First-principles data

Compound & Space group & Functional & Computed band gap [eV] & lab value \\
\hline
NaTlF4 & No. 152 & hybrid DFT (HSE06) & 4.24 & - \\
SrIrO3 & P-1 & hybrid DFT (HSE06) & 0.65 & SrIrO3 (Pnma): band gap = 0 eV (a metal, no gap) \\
BiAtCl2 & No. 12 & hybrid DFT (HSE06) & 2.93 & - \\
MgSn(SO4)2 & No. 12 & hybrid DFT (HSE06) & 5.40 & - \\
CuRu3O12 & No. 161 & hybrid DFT (HSE06) & 0.24 & - \\
NaBaCrH6 & No. 216 & hybrid DFT (HSE06) & 4.80 & - \\
C8H20N14Ni & P-1 & hybrid DFT (HSE06) & 2.27 & - \\
Ag(BF4)F & P4/n & hybrid DFT (HSE06) & 2.84 & - \\
rhombohedral cobalt hexafluorozirconate & - & GW (G0W0@r2SCAN) & 6.19 & - \\
Ac4PtSe3 & No. 65 & hybrid DFT (HSE06) & 0.00 & - \\
Pb2O3 & Pnma & hybrid DFT (HSE06) & 1.12 & - \\
lithium gadolinium tetraphosphate & No. 15 & hybrid DFT (HSE06) & 8.08 & - \\